DFT results

Within DFT-LDA, rock-salt NbC in Fm-3m is found to have a volume of 10.8 Å³/atom. Measurements on it find a volume of 11.16 Å³/atom (diffraction).